DFT results

According to optB88-vdW, orthorhombic In₂MgSiSn₂ (Ibam, #72) (remark: doubtful: it includes the strain energy of another functional's geometry) has an energy of formation of 0.12 eV per atom.
According to HSE06 hybrid DFT, monoclinic CrMn₅Mo₄Ni₂ (C2/m, #12) has an elastic Debye temperature of 516.0 K.
At the GFN1-xTB (tight binding) level, monoclinic AsIn₄NP₂ (Pm, #6) (-2% biaxial strain in the (100) plane) shows an energy relative to the unstrained cell of 7.171 meV/atom and a mean in-plane stress, positive in tension of -2.353 GPa.
In the lab, BiFeO3 (perovskite) shows a saturation moment per atom of 0.01 μB (in a saturating field, 5 K, weak ferromagnetism of canted antiferromagnet, epitaxial film, SQUID magnetometry). According to mTASK, rhombohedral BiFeO₃ (+1% biaxial strain in the (11-20) plane) has a net moment of 0.00 μB per atom.
According to r²SCAN+D3(BJ), monoclinic S₃Sb₄Se₂ (C2/c, #15) has an energy of formation of -0.20 eV per atom.
At the WC level, tetragonal Fe₃V (I4/mmm, #139) (remark: doubtful) shows a density of states within about 0.2 eV of the Fermi level of 0.739 states/eV per atom, a mean Fermi velocity of 3.729 10⁵ m/s, a spin polarisation near the Fermi level of -40.74 % and a largest spin moment on one atom of 2.267 μB.
At the r2SCAN meta-GGA level, Ti2TaAl3 (Cmmm) shows a density of states within about 0.2 eV of the Fermi level of 0.597 states/eV per atom.
Experiment gives Ca2CuO3 (Immm) at ambient pressure a band gap of 1.7 eV (electron spectroscopy). According to DFT (PBEsol), orthorhombic Ca₂CuO₃ (Immm, #71) (at 5 GPa) has a computed band gap of 0.00 eV.
According to HSE06 hybrid DFT, rhombohedral F₆KP (R3̄, #148) (+1.8% shear strain between [0001] and [11-20]) has a computed band gap of 9.74 eV.
At the DFT (PBEsol) level, rhombohedral IrLa₆O₁₂ (R3̄, #148) (+3% biaxial strain in the (0001) plane, other dimensions held) shows a computed band gap of 0.58 eV.
At the DFT (PBEsol) level, tetragonal AlAuV₂ (I4/mmm, #139) shows a computed band gap of 0.00 eV.
At the PET-MAD-S 1.6 (machine-learned potential) level, PbSi2Ge3 (F222) shows an energy relative to the C2221 order of 14.51 meV/atom.
According to DFT (PBEsol), rhombohedral Co₃RuY₂ (R3̄m, #166) has a density of 8.316 g/cm³, a mean distance to the nearest neighbour of 2.668 Å, a lattice constant a of 5.046 Å, a lattice constant c of 12.38 Å and a mean distance from the Ru site to its 6 nearest neighbours of 2.526 Å.
According to r2SCAN meta-GGA, CoCu6Al7 (P2/m) (+1.5% biaxial strain in the (001) plane, other dimensions held) has a mean distance to the nearest neighbour of 2.532 Å, a shortest distance from Cu to its first shell of neighbours of 2.539 Å and a longest distance from Cu to its first shell of neighbours of 3.035 Å.
At the DFT (PBEsol) level, IrCo4Ni3 (C2/m) shows a volume of 11.0 Å³ per atom.
At the HSE06 hybrid DFT level, orthorhombic Co₅Cr₂W (Cmmm, #65) (remark: doubtful: the cell isn't fully relaxed) shows a lowest optical phonon at the zone centre (negative if imaginary) of -310.0 cm⁻¹.
At the DFT (PBEsol) level, monoclinic C₄H₇BrINO₂ (Cc, #9) shows a hole mass (harmonic mean over directions) of 3.608 m_e.
At the DFT-LDA level, monoclinic AlPt₆Y₂ (C2/m, #12) (+1.5% biaxial strain in the (001) plane) shows a computed band gap of 0.00 eV.
According to TASK, Sc2VAsO8 (I-4) (+2% uniaxial strain along [001]) (remark: doubtful: the differences between the cells may be largely numerical noise or rounding) has a hole mass (harmonic mean over directions) of 2.260 m_e.
At the r2SCAN meta-GGA level, tetragonal ordered Ta₀.₆₂₅Nb₀.₃₇₅ (P4/mmm, #123) shows a volume of 18.1 Å³ per atom.
According to MN12-SX, Na6CrFeSi2C2O14 (Pm) (+1.5% shear strain between [010] and [100]) (remark: not the ground state) has a largest spin moment on one atom of 4.305 μB.
At the r2SCAN meta-GGA level, VRuFeIn (F-43m) (on the lattice of TaRuFeIn) (remark: doubtful: the cells may be in different spin or electronic states, so their differences needn't come from the stated change) shows a bulk modulus of 141 GPa.
According to DFT (PBEsol), La4As2SSe2 (C2/m) (-1% uniaxial strain along [010]) has a density of states within about 0.2 eV of the Fermi level of 0.393 states/eV per atom, an energy relative to the unstrained cell of 0.618 meV/atom and a uniaxial stress, positive in tension of -0.683 GPa.
At the r2SCAN meta-GGA level, CrMn2Co (Fm-3m) (+0.8% biaxial strain in the (110) plane) shows a net moment of 2.79 μB per atom.